First-principles data

the trigonal RuRhCoAl (11-20) surface in P3m1 (5.4 Å thick) was studied in LDA, where its density of states within about 0.2 eV of the Fermi level equals 1.365 states/eV per atom, its spin polarisation near the Fermi level equals -20.93 % and its largest spin moment on one atom equals 1.792 μB.
Within HSE06, orthorhombic SmSeO3Cl in Pnma is found to have a calculated band gap of 3.85 eV.
The (101) surface of La4PdNi in P4/mcc (9.5 Å film) was studied in HSE06, where its density of states within about 0.2 eV of the Fermi level equals 0.925 states/eV per atom.
Within CAM-B3LYP, rhombohedral HfZrTiS3Se3 in R3 is found to have a median energy of the optical transitions of 7.205 eV.
Cs2NaYCl6 in Fm-3m was studied in r2SCAN, where its bulk modulus equals 22 GPa.
Within LAK, Cu3Au-type Pt3In is found to have a density of states within about 0.4 eV of the Fermi level of 0.671 states/eV per atom.
Ti2TaWCo8Ni4 in Fmm2 was studied in PBEsol, where its net magnetic moment equals 0.21 μB per atom.
A neutral Zn vacancy in Pd5Au2Zn2 in C2/m (36-atom cell, from the pure elements) was studied in HSE06 (remark: doubtful: it includes the strain energy of another functional's geometry), where its formation energy equals 2.42 eV.
A neutral Cu vacancy defect (Vac(Cu)) in tetragonal Pt9Cu2Ga in P4/mmm (supercell size: 48 atoms) was studied in optPBE-vdW, where its density of states within about 0.4 eV of the Fermi level equals 0.819 states/eV per atom.
Sn substituting for Sb in In6P2As3Sb in P-4m2 (1 in 4) was studied in HSE06, where its calculated gap between filled and empty levels equals 0.000 eV and its largest spin moment on one atom equals 0.231 μB.
Within LDA, a (010) slab of orthorhombic silver aluminum disulfide (AgAlS2) in Pna21 (7.9 Å thick) is found to have a calculated band gap of 2.05 eV. As measured, bulk AgAlS2 (I-42d) has a band gap of 3.13 eV (single crystal, room-temperature gap).
Ru2PtNiAl4 in P4/mmm was studied in PBEsol, where its density of states within about 0.4 eV of the Fermi level equals 0.319 states/eV per atom.